According to sX-LDA, a neutral F self-interstitial (F_i) in tetragonal ordered Sr0.75Ca0.25F2 (#139) (supercell size: 48 atoms) has a computed width of the largest electronic gap close to E_F of 6.125 eV, a computed E_LUMO − E_HOMO of 2.971 eV, a total spin moment m_s of the cell of 1 μB and a maximum site-projected spin moment of 0.840 μB.

At the r2SCANh level, monazite LaPO4 shows a computed width of the largest electronic gap close to E_F of 6.845 eV and a computed E_LUMO − E_HOMO of 6.845 eV. Experimentally, it has an optical gap of 8.0 eV (host exciton creation energy near 10 K).

At the HSE level, Co substituting for Au (Co_Au) in monoclinic LaAuO3 (#11) (1 out of 6) shows a computed width of the largest electronic gap close to E_F of 3.203 eV, a computed E_LUMO − E_HOMO of 3.203 eV, a total spin moment m_s of the cell of 2 μB and a maximum site-projected spin moment of 1.842 μB.

According to rev-vdW-DF2, a neutral S monovacancy (V_S) (next to 3 Sb and 3 Sr) in rhombohedral Sr3Sb2S4Te2 (#166) (supercell size: 33 atoms) (remark: doubtful: it relaxed to a cell whose proportions differ from the given one's by over 8%) has a computed width of the largest electronic gap close to E_F of 0.491 eV and a computed E_LUMO − E_HOMO of 0.491 eV.

At the r²SCAN level, a neutral K vacancy (site 2 of 3) in CsK3Au2Sb2 (Pm) (32-atom cell) shows a computed width of the largest electronic gap close to E_F of 0.983 eV and a computed E_LUMO − E_HOMO of 0.000 eV.

According to HSE, a neutral Ti monovacancy (v_Ti) in tetragonal Ti2VO6 (#136) (supercell size: 36 atoms) has a computed width of the largest electronic gap close to E_F of 2.595 eV, a computed E_LUMO − E_HOMO of 2.595 eV, a total spin moment m_s of the cell of 0.000 μB and a maximum site-projected spin moment of 0.000 μB.

According to HSE, Lu substituting for La (Lu_La) in monoclinic MgLa2TiO6 (#14) (1 out of 8) (remark: doubtful: the cell isn't fully relaxed) has a computed width of the largest electronic gap close to E_F of 5.027 eV and a computed E_LUMO − E_HOMO of 5.027 eV.

At the HSE level, Zn substituting for B in K2LiBO3 (C2) (1 in 4) shows a computed width of the largest electronic gap close to E_F of 3.252 eV, a computed E_LUMO − E_HOMO of 1.475 eV, a total spin moment m_s of the cell of 1 μB and a maximum site-projected spin moment of 0.412 μB.

At the GGA-PBEsol level, an atomically thin sheet of InGeS3 shows a computed width of the largest electronic gap close to E_F of 1.779 eV and a computed E_LUMO − E_HOMO of 1.779 eV.

At the HSEsol level, Ir substituting for Ti (Ir_Ti) in LN-type ZnTiO3 (1 out of 8) (remark: doubtful) shows a computed width of the largest electronic gap close to E_F of 1.539 eV. Measurements on undoped ZnTiO3 (R-3) find a band gap of 3.1 eV.

At the LDA level, F substituting for O (site 2 of 2) in ScInO3 (R3) (1 in 24) shows a computed width of the largest electronic gap close to E_F of 2.431 eV and a computed E_LUMO − E_HOMO of 0.000 eV.

At the HSE level, Al substituting for Fe (Al_Fe) in triclinic Cs4FeO3 (#2) (1 out of 4) shows a computed width of the largest electronic gap close to E_F of 1.056 eV, a computed E_LUMO − E_HOMO of 0.464 eV and a maximum site-projected spin moment of 3.424 μB.